Calculated properties

Task: estimate the SCAN result for tantalum(V) chloride (TaCl5) (C2/m).
Answer: a 18.711 angstrom, unit-cell edge length b 17.894 angstrom, cell length c 5.902 angstrom and lattice angle β 90.12 degrees

Task: estimate the DFT (LDA) result for B2Co3Lu (P6/mmm).
Answer: a 4.846 angstrom and cell length c 2.947 angstrom
When it is measured, a = 4.959, c = 3.035 Å (298 K).

Q: What does HSE06+D3 give for β-potassium tetrahydroborate?
A: The a is 4.598 angstrom and the cell length c is 6.458 angstrom.
Measurements on it find a = 4.7, c = 6.598 Å (10 K, X-ray powder diffraction).

Task: estimate the HSEsol result for Co2FeSi (Fm-3m).
Answer: a 5.564 angstrom
Measurements on it find a = 5.66 Å (full-Heusler L2_1).

Q: What does rVV10 give for Heusler Co2GeMn?
A: The a is 5.760 angstrom.
Experiment gives it a = 5.743 Å (L21, 298 K).

Q: What does DFT (r2SCAN) give for tellurium(IV) chloride (TeCl4) (C2/c)?
A: The a is 17.284 angstrom, the unit-cell edge length b is 10.711 angstrom, the cell length c is 15.464 angstrom and the lattice angle β is 116.75 degrees.

Q: What does DFT (PBE) give for InKSe2 (C2/c)?
A: The a is 11.676 angstrom, the unit-cell edge length b is 11.675 angstrom, the cell length c is 15.963 angstrom and the lattice angle β is 100.59 degrees.

Task: estimate the MS2 result for rock-salt sodium bromide (Fm-3m).
Answer: a 5.919 angstrom
In the lab, NaBr (Fm-3m) shows a = 5.96 Å (cubic, single crystal).

Q: What does DFT (PBE) give for Ge3Lu5 (P63/mcm)?
A: The a is 8.296 angstrom and the cell length c is 6.218 angstrom.
As measured, it has a = 8.24, c = 6.17 Å (hexagonal).

Q: What does RPBE give for Ti2SnC MAX phase (P63/mmc)?
A: The a is 3.197 angstrom and the cell length c is 13.920 angstrom.
Experimentally, it has a = 3.164, c = 13.69 Å (211 MAX phase, hexagonal, powder, 300 K, synchrotron XRD).

Task: estimate the r2SCAN0 result for triclinic ruthenium tetraphosphide.
Answer: a 4.700 angstrom, unit-cell edge length b 7.126 angstrom, cell length c 7.495 angstrom, α 111.12 degrees, lattice angle β 90.38 degrees and unit-cell parameter γ 100.45 degrees
Measurements on it find a = 4.713 Å (diffraction, on the paper's own axes).

Q: What does optB88-vdW give for ferrous bromide (FeBr2) (P-3m1)?
A: The a is 3.712 angstrom and the cell length c is 6.190 angstrom.
In the lab, FeBr2 (P-3m1) shows a = 3.776 Å (CdI2-type).

Q: What does vdW-DF2 give for spinel CdCr2S4 (Fd-3m)?
A: The a is 10.569 angstrom.
In experiments on CdCr2S4 (Fd-3m), a = 10.243 Å (spinel).

Task: estimate the hybrid DFT (HSE06) result for zircon-type ytterbium orthophosphate.
Answer: a 6.855 angstrom and cell length c 5.962 angstrom
Measurements on it find a = 6.809, c = 5.964 Å (xenotime).

Task: estimate the HSEsol result for gamma-tin(IV) nitride.
Answer: a 8.944 angstrom
In the lab, Sn3N4 (Fd-3m) shows a = 9.014 Å (powder X-ray diffraction).

Q: What does DFT (r2SCAN) give for CsTe3TmZn (Cmcm)?
A: The a is 4.379 angstrom, the unit-cell edge length b is 17.099 angstrom and the cell length c is 11.601 angstrom.
Measurements on it find a = 4.347, b = 16.712, c = 11.516 Å (153 K, diffraction, on the paper's own axes).